Simulation summary

| formula | space group | case | method | volume [Å³/atom] | experiment |
|---|---|---|---|---|---|
| SrLuF₅ | #71 | - | DFT-PBEsol | 19.0 | - |
| Sc₄AgNi₂Mg | #166 | - | HISS | 18.4 | - |
| Zn₂P₂O₇ (zinc diphosphate) | #14 | - | PET-OMat-S (machine-learned potential) | 11.7 | Zn2P2O7 (C2/c): volume = 11.02 Å³/atom (350 K, diffraction) |
| Mg₂NiGaO₆ | #146 | - | DFT-r2SCAN | 9.5 | - |
| BaSrCuAsO | Cm | - | DFT-HSE06 | 23.0 | - |
| Ir₄CoAl₅ | #123 | (001)-plane biaxial strain: +2.4% | SevenNet-0 (machine-learned potential) | 13.4 | - |
| SiAsH₆F | #160 | - | HSE06+D3 | 15.2 | - |
| Cu2CdGeTe4 | I-42m | - | DFT-r2SCAN | 28.7 | - |